Calculated properties

Within HISS, WMoGe<sub>4</sub> (P4/mmm, #123) is found to have a calculated bandgap energy of 0.00 eV. Within r2SCAN+rVV10, KSbSe2 (C2/c) is found to have a calculated bandgap energy of 1.46 eV. ScSb<sub>2</sub>Se<sub>2</sub>S<sub>2</sub>Br (C2/m, #12) was studied in HSE06+D3(BJ), where its calculated bandgap energy equals 1.80 eV. Within AM05, Ca2MgPd2 (Immm) (+0.8% biaxial strain in the (001) plane) is found to have a calculated bandgap energy of 0.00 eV. Within r²SCAN, TaGe (Pnma, #62) is found to have a calculated bandgap energy of 0.00 eV. Te<sub>2</sub>Se (P6<sub>3</sub>mc, #186) (uniaxial strain ∥ [1-100]: +2%) was studied in GW (G₀W₀@r2SCAN), where its calculated bandgap energy equals 0.61 eV. When BeS (F-43m) is measured, the band gap is 5.5 eV. zinc blende BeS (F-43m, #216) was studied in HSE12s, where its calculated bandgap energy equals 4.11 eV. When MgZn2O3 (alloy, P63mc) is measured, the band gap is 3.99 eV (film, optical transmission). MgZn<sub>2</sub>O<sub>3</sub> (P3m1, #156) was studied in HSE06@PBE, where its calculated bandgap energy equals 3.05 eV. Experimentally, BaZr0.5Sn0.5O3 (alloy, Pm-3m) has a band gap of 4.2 eV (UV-vis diffuse reflectance at room temperature). Within PBEsol, Ba<sub>2</sub>ZrSnO<sub>6</sub> (Fm-3m, #225) is found to have a calculated bandgap energy of 4.13 eV. Within HSE06, PdAuCuIn (Pmmm, #47) is found to have a calculated bandgap energy of 0.00 eV. Within AM05, PdInSn (F-43m, #216) is found to have a calculated bandgap energy of 0.00 eV. MnPd<sub>2</sub>In (Fm-3m, #225) (+1.5% (001) biaxial strain) was studied in PBEsol, where its calculated bandgap energy equals 0.00 eV.